{"formula": "ScTiO3", "sg": "R-3c, rhombohedral", "xc": "GGA-PBE", "density of states within about 0.2 eV of the Fermi level [states/eV per atom]": 0.439, "spin polarisation near the Fermi level [%]": 87.85, "largest spin moment on one atom [μB]": 0.748}
{"formula": "InAl2Sb3", "sg": "P1, triclinic", "xc": "r²SCAN0", "computed smallest direct gap [eV]": 2.464}
{"formula": "AgCu4NiSn2", "sg": "Pm, monoclinic", "case": "-0.8% isotropic strain within the (010) plane", "xc": "r²SCAN", "computed band gap [eV]": 0.00}
{"formula": "HfSnS4", "sg": "P4/mmm", "case": "at 1 GPa", "xc": "GGA-PBE", "lattice constant a [Å]": 4.434, "lattice constant c [Å]": 6.409, "density [g/cm³]": 5.606, "mean distance to the nearest neighbour [Å]": 2.690, "mean distance from the S site to its 9 nearest neighbours [Å]": 2.939}
{"formula": "In4TeSe2S", "sg": "P3m1", "xc": "PET-OMat-S+D3(BJ) (machine-learned potential)", "volume [Å³/atom]": 29.8}
{"formula": "RbScMnF6", "sg": "Imma", "xc": "PBE+U", "energy of formation [eV/atom]": -3.59}
{"formula": "GaAl2Sb3", "sg": "P3m1, trigonal", "xc": "GW (G0W0 from PBE)", "computed smallest direct gap [eV]": 1.003}
{"formula": "InGa3P3As", "sg": "Cm, monoclinic", "xc": "DFT-LDA", "mean electron mass [m_e]": 0.06}
{"formula": "Fe2GaO4", "sg": "Imma, orthorhombic", "case": "+0.5% isotropic strain within the (100) plane", "xc": "GGA-PBEsol", "largest spin moment on one atom [μB]": 3.582, "energy relative to the unstrained cell [meV/atom]": 0.410, "mean in-plane stress, positive in tension [GPa]": 1.561}
{"formula": "orthorhombic lithium magnesium nitride", "case": "-4.5% (100) biaxial strain, out-of-plane dimension fixed", "xc": "DFT-LDA", "computed smallest direct gap [eV]": 2.229, "observed": "unstrained LiMgN (alloy, Fm-3m): band gap = 3.2 eV (photoacoustic spectroscopy)"}
{"formula": "Ti2MoVSi4", "sg": "Pmm2, orthorhombic", "case": "-3% isotropic strain within the (010) plane", "xc": "PET-OMAD-S (machine-learned potential)", "energy relative to the unstrained cell [meV/atom]": 22.03, "mean in-plane stress, positive in tension [GPa]": -9.129}
{"formula": "GeBrI", "case": "two-dimensional (2D) nanosheet", "xc": "GGA-PBE", "remark": "doubtful", "electron affinity [eV]": 4.15}
{"formula": "MnFe2", "sg": "P-3m1", "case": "+1.5% biaxial strain in the (0001) plane", "xc": "GGA-PBE", "strain normal to the (0001) plane [%]": -0.842}
{"formula": "BaTiNi2Sb2", "sg": "R3m, rhombohedral", "case": "ε = +2% along [0001], all other strain components zero", "xc": "GGA-PBEsol", "density of states within about 0.2 eV of the Fermi level [states/eV per atom]": 0.483, "energy relative to the unstrained cell [meV/atom]": 2.620, "uniaxial stress, positive in tension [GPa]": 1.952}
{"formula": "Cs2Pb2Cl3Br3", "sg": "Pmmm, orthorhombic", "xc": "GGA-PBEsol", "density [g/cm³]": 4.490, "mean distance to the nearest neighbour [Å]": 3.087, "lattice constant a [Å]": 5.600, "lattice constant b [Å]": 5.880, "lattice constant c [Å]": 11.53}
{"formula": "YAlN2", "sg": "P3m1, trigonal", "xc": "GGA-PBEsol", "volume [Å³/atom]": 11.3}
{"formula": "MgZnW2O8", "sg": "P2, monoclinic", "xc": "GGA-PBEsol", "volume [Å³/atom]": 11.0}
{"formula": "chromium orthoborate", "sg": "R-3c, rhombohedral", "xc": "GGA-PBEsol", "remark": "without LO-TO splitting", "top optical phonon [cm-1]": 1244}
{"formula": "plumbous chloride", "sg": "Cmce, orthorhombic", "xc": "rev-vdW-DF2", "computed band gap [eV]": 2.75, "observed": "PbCl2 (Pnma): band gap = 4.86 eV (probably a direct gap, at an unstated temperature, from optical spectra, on microcrystals embedded in NaCl)"}
{"formula": "Cd6S5Se", "sg": "P3m1", "xc": "MACE-MPA-0 (machine-learned potential)", "energy of formation [eV/atom]": -0.64}
{"formula": "In2NSb", "sg": "P3m1, trigonal", "xc": "DFT-LDA", "density of states within about 0.2 eV of the Fermi level [states/eV per atom]": 0.369, "mean Fermi velocity [10⁵ m/s]": 4.847}
{"formula": "SrCaMn2O6", "sg": "Fm-3m", "xc": "MACE-MPA-0 (machine-learned potential)", "remark": "not the ground state", "shear modulus (Hill average) [GPa]": 89.00, "Young's modulus (Hill average) [GPa]": 218.3, "elastic constant C11 [GPa]": 246.8, "elastic constant C12 [GPa]": 76.23, "elastic constant C44 [GPa]": 91.56, "Poisson's ratio (Hill average)": 0.227}
{"formula": "NiPS3", "sg": "C2/m", "case": "+1.8% shear strain between [010] and [001]", "xc": "rev-vdW-DF2", "mean distance to the nearest neighbour [Å]": 2.123, "shortest distance from S to its first shell of neighbours [Å]": 2.049, "longest distance from S to its first shell of neighbours [Å]": 2.053}
{"formula": "ZnGaPS", "sg": "R3m, rhombohedral", "xc": "DFT-LDA", "volume [Å³/atom]": 19.4}
{"formula": "Mg6LuHf", "sg": "P-6m2, hexagonal", "xc": "PET-OMAD-S (machine-learned potential)", "volume [Å³/atom]": 22.3}
{"formula": "Ti3GeO8", "sg": "Pm", "case": "-1% uniaxial strain along [010]", "xc": "GGA-PBEsol", "computed smallest direct gap [eV]": 3.165}
{"formula": "Ca4P2O", "sg": "I4/mmm, tetragonal", "xc": "GGA-PBE", "computed band gap [eV]": 1.20}
{"formula": "RbO4Cl", "sg": "F-43m, cubic", "case": "+1.2% isotropic strain within the (001) plane", "xc": "PET-OMAD-S (machine-learned potential)", "volume [Å³/atom]": 18.9, "observed": "unstrained RbO4Cl (F-43m): volume = 18.65 Å³/atom (diffraction)"}
{"formula": "MnMgOS", "sg": "Cm, monoclinic", "case": "in the MnFeOS lattice", "xc": "GGA-PBE", "mean distance to the nearest neighbour [Å]": 2.053, "mean distance from the Mg site to its first shell of neighbours [Å]": 1.898}
{"formula": "ZrTiO4", "sg": "P-3m1", "xc": "DFT-LDA", "remark": "doubtful: it includes the strain energy of another functional's geometry", "energy of formation [eV/atom]": -3.31, "observed": "ZrTiO4 (alloy, Pbcn): formation enthalpy = -2024 kJ/mol (298 K, oxide-melt solution calorimetry)"}
{"formula": "CaSrTi2O6", "sg": "Pmm2, orthorhombic", "case": "ε = +2.25% along [100], all other strain components zero", "xc": "GGA-PBE", "energy relative to the unstrained cell [meV/atom]": 4.835, "uniaxial stress, positive in tension [GPa]": 5.592}
{"formula": "PbGe2Te2Se", "sg": "P1", "xc": "PET-OMat-S (machine-learned potential)", "bulk modulus [GPa]": 30}